DFT results

HSE run on Zn2LaAs2 (space group P-3m1) finished: heat of formation = -0.81 eV atom⁻¹
WC run on ordered Ba0.5Ca0.5S (space group R-3m), +1.6% biaxial strain in the (0001) plane finished: wavenumber of the lowest-lying optical phonon at the Brillouin zone centre (negative if imaginary) = 106.4 cm-1
PBEsol+D3 run on Ga5N2As3 (space group R3m), at 12 GPa finished: volume per atom = 16.1 Å³ per atom
rigid-ion Morse (force field) run on Ruddlesden-Popper Ba2SnO4 (space group I4/mmm), +0.8% biaxial strain in the (001) plane finished: volume per atom = 16.5 Å³ per atom; vs experiment: unstrained Ba2SnO4 (I4/mmm): volume = 16.17 Å³/atom (diffraction)
r²SCAN run on Heusler Rh2CuSn finished: bulk resistivity at room temperature = 4.7 μΩ-cm
optB86b-vdW run on Ba3Ga3Ge2SbO14 (space group P321) finished: computed lowest direct band-gap energy E_dir = 3.339 eV
r²SCAN run on Ba2Ag5BiS6 (space group C2/m) finished: heat of formation = -0.89 eV atom⁻¹
MACE-MPA-0 (machine-learned potential) run on RbLi2ScSb2 (space group P-3m1) finished: K_0 = 25 GPa
PET-OMAD-S (machine-learned potential) run on PdCoO2 delafossite finished: single-crystal elastic constant C44 = 53.24 GPa, ν_VRH = 0.329, speed of sound (longitudinal, polycrystalline) = 6.455 km/s, S-wave velocity of the polycrystalline material = 3.256 km/s, θ_D^el = 503.4 K; vs experiment: Debye temperature = 340 K (in the basal plane, from in-plane resistivity)
LDA+SOC run on CaRhGeSi2 (space group I4mm) finished: DOS near E_F (about ±0.2 eV) = 0.363 states/eV per atom
PET-OMat-S (machine-learned potential) run on Si (space group C2/m), +2% uniaxial strain along [100] finished: κ_l,avg (300 K) = 57.34 W/mK, isotropic average of the lattice thermal conductivity tensor at 300 K in the absence of isotopic disorder = 59.41 W/mK; vs experiment: unstrained Si (diamond cubic, Fd-3m): thermal conductivity = 150 W/(m K) (300 K)
PET-OMAD-S (machine-learned potential) run on Ga7NAs6 (space group I-4m2) finished: polycrystalline shear modulus in the Voigt-Reuss-Hill approximation = 40.23 GPa, modulus of elasticity (Hill average) = 102.0 GPa, single-crystal elastic constant C11 = 135.3 GPa, single-crystal elastic constant C12 = 31.44 GPa, single-crystal elastic constant C13 = 54.52 GPa, single-crystal elastic constant C33 = 107.9 GPa
MACE-MPA-0 (machine-learned potential) run on CuBiO2 (space group C2/m) finished: polycrystalline shear modulus in the Voigt-Reuss-Hill approximation = 16.55 GPa, modulus of elasticity (Hill average) = 44.72 GPa, ν_VRH = 0.351, speed of sound (longitudinal, polycrystalline) = 3.162 km/s, S-wave velocity of the polycrystalline material = 1.514 km/s, θ_D^el = 195.2 K
r2SCAN+SOC run on NbTiRuC (space group P-6m2) finished: volume per atom = 13.2 Å³ per atom
PET-OMat-S (machine-learned potential) run on Hf2RhNiCu2Al2 (space group P-4m2) finished: wavenumber of the lowest-lying optical phonon at the Brillouin zone centre (negative if imaginary) = 48.22 cm-1
GGA-PBEsol run on MgZrRu4 (space group F-43m), on the lattice of MgZrFe4 finished: wavenumber of the lowest-lying optical phonon at the Brillouin zone centre (negative if imaginary) = 83.33 cm-1